DFT results

According to vdW-DF2, rhombohedral vanadium(IV) telluride [R3m, rhombohedral] has a calculated bandgap of 0.0 eV.

According to TPSS, a Re dopant on a Sc site in rock-salt scandium monosulphide (substitution level 1/16) has a density of electronic states g(E) within roughly 0.4 eV on either side of the Fermi level of 0.503 states/eV per atom.

According to r²SCAN, the tetragonal Cu5Au4Pt (110) surface [P4/mmm, tetragonal] (7.9-Å-thick slab) has a work function φ of 5.0 eV.

At the r²SCAN level, the monoclinic HfH2Se2 (110) surface [C2/m, monoclinic] (13.2-Å-thick slab) shows a conduction band minimum below the vacuum level of 5.1 eV.

According to HSE, the trigonal Al5Co (11-20) surface [P-3m1, trigonal] (8.4-Å-thick slab) has a spin polarisation near the Fermi level of 7.30 % and a largest on-site spin moment of 1.764 μ_B.

At the BEEF-vdW level, the tetragonal CuRh2Mo (100) surface [I4/mmm, tetragonal] (7.7-Å-thick slab) shows a density of electronic states g(E) within roughly 0.2 eV on either side of the Fermi level of 1.133 states/eV per atom.

At the r²SCAN level, the tetragonal MoV2Nb (110) surface [P4/mmm, tetragonal] (8.7-Å-thick slab) shows an average nearest-neighbor distance ⟨dNN⟩ of 2.572 angstrom, a vertical distance between the film's topmost and bottommost nuclei of 6.578 angstrom and a shortest interatomic distance d_min of 2.517 angstrom.

At the LDA level, a neutral vacant Se site (site 1 of 6) in trigonal ordered Ga0.75Al0.25Te0.25Se0.75 [P3m1, trigonal] (64-site supercell) (remark: doubtful: the cell, or its vacuum, may be too small for this result) shows a calculated largest gap near EF of 0.443 eV and a calculated energy gap between occupied and unoccupied states of 0.443 eV.

At the r²SCAN level, a Ni dopant on an Au site in orthorhombic Al3Au2PtZr2Hf [Amm2, orthorhombic] (substitution level 1/8) shows a density of electronic states g(E) within roughly 0.4 eV on either side of the Fermi level of 0.402 states/eV per atom.

According to rVV10, a two-dimensional structure of monoclinic ordered Hf0.8Zr0.2SSe [Cm, monoclinic] (2-layer) has a conduction band minimum below the vacuum level of 5.2 eV.

According to GGA-PBEsol, Ta2TiSiC4 [P3m1] has a bulk modulus of 201 GPa.

According to GGA-PBEsol, a neutral S-on-Se antisite in a sheet of Sn3S4Se2 (36-site supercell) (remark: doubtful) has a conduction band minimum below the vacuum level of 5.2 eV.

At the r²SCAN level, an In dopant on an Au site in orthorhombic AuRh2Y5 [Fmmm, orthorhombic] (substitution level 1/4) shows a substitutional energy of 0.5 eV.

At the LDA level, the fcc cobalt metal (111) surface (4.0-Å-thick slab) shows a surface energy per unit area of 2.6 J/m2. Experiment gives Co (Fm-3m) a mean surface energy of 2.282 J/m² (high temperature, near melting point).

According to optB88-vdW, an Au dopant on a Co site (next to 4 Co and 8 Pt) in tetragonal Ni2Pt3Co2Fe [P4mm, tetragonal] (dopant: Au, 25%) has a density of electronic states g(E) within roughly 0.4 eV on either side of the Fermi level of 1.276 states/eV per atom, a spin polarisation near the Fermi level of -49.16 %, a net spin magnetic moment per cell of 15.48 μ_B and a largest on-site spin moment of 2.817 μ_B.

At the PBEsol+DMFT level, the monoclinic cobalt(II) pyrovanadate (010) surface [C2/m, monoclinic] (8.5-Å-thick slab) shows a largest persistent d-electron local moment in the paramagnet of 2.877 μ_B and a highest instantaneous on-site magnetic moment of the d electrons of 2.905 μ_B.

At the r2SCAN+SOC level, a neutral vacant Sn site in tetragonal Sn2CaSb [P4/mmm, tetragonal] (32 atoms per supercell, pure elements as reference) (remark: doubtful: it includes the strain energy of another functional's geometry) shows a formation enthalpy of 0.0 eV.

At the HSE level, a (101)-oriented film of Sn2Rh (about 11 Å thick, with gallium in place of the outermost tin) shows a density of electronic states g(E) within roughly 0.2 eV on either side of the Fermi level of 0.421 states/eV per atom.

At the r²SCAN level, the (110) surface of Sr2P2O7 [C2/m] (5.7 Å film) shows a conduction band minimum below the vacuum level of 1.0 eV.

According to r²SCAN, a Zn dopant on a Cu site in tetragonal CuKH2 [I-42d, tetragonal] (substitution level 1/8) has an a of 5.393 angstrom, a c-axis lattice parameter of 7.568 angstrom, a ⟨d⟩ from the doped site to its 4 NNs of 1.718 angstrom and a lattice volume change on a per-atom basis of 3.204 %.

According to r2SCAN+D3(BJ), orthorhombic Mo3Nb2Ti [Amm2, orthorhombic] has a volume of 16 Å³ per atom.

According to GGA-PBEsol, a Ca dopant on a La site in tetragonal NiVLaP2 [I-4m2, tetragonal] (substitution level 1/5) has a substitutional energy of 0.7 eV.

At the r²SCAN level, the (001) surface of Ni8InSn2 [Immm] (16.4 Å film) shows a surface energy per unit area of 2.0 J/m2.

At the GGA-PBEsol level, the (110) surface of TaW4Ir5 [P4/mmm] (7.8 Å film) shows a density of electronic states g(E) within roughly 0.2 eV on either side of the Fermi level of 0.963 states/eV per atom.

At the HSE level, the (100) surface of WTiO4 [P21212] (9.3 Å film) (remark: doubtful: it includes the strain energy of another functional's geometry) shows a surface energy per unit area of 0.7 J/m2.

According to MACE-MPA-0 (machine-learned potential), cubic ytterbium dodecaboride [Fm-3m, cubic] has a formation energy of -0.2 eV/atom.

At the GGA-PBEsol level, tetragonal Au8Sb [I4/mmm, tetragonal] shows a c33 of 161.6 GPa, a c44 of 24.52 GPa, an isotropic Poisson ratio (VRH) of 0.454, a longitudinal wave speed cL in a polycrystal of 3.123 km/s, a transverse sound velocity vt of the polycrystalline aggregate of 0.906 km/s and an elastic Debye temperature θD of 117.7 K.

According to HSE, the monoclinic WBaN3 (010) surface [C2/m, monoclinic] (5.8-Å-thick slab) has a conduction band minimum below the vacuum level of 1.6 eV.

At the HSE level, a Sn dopant on an Ir site in monoclinic IrCuS2 [P21/m, monoclinic] (substitution level 1/8) shows a calculated largest gap near EF of 1.494 eV and a calculated energy gap between occupied and unoccupied states of 0.000 eV.

According to HSE, tetragonal Cu2PtMn [I4/mmm, tetragonal] has a magnetization M of 1.1 Bohr magnetons per atom.

According to r2SCAN+rVV10, the (11-20) surface of RhCo3Pt [R3m] (7.8 Å film) has a work function φ of 4.7 eV.

At the HISS level, a Se dopant on a S site (site 2 of 3) in hexagonal GaInS3 [P61, hexagonal] (substitution level 1/18) (remark: doubtful: the cell isn't fully relaxed) shows a calculated largest gap near EF of 3.610 eV and a calculated energy gap between occupied and unoccupied states of 3.610 eV. Measurements on undoped GaInS3 (P61) find a band gap of 2.73 eV (imaging spectroscopic ellipsometry).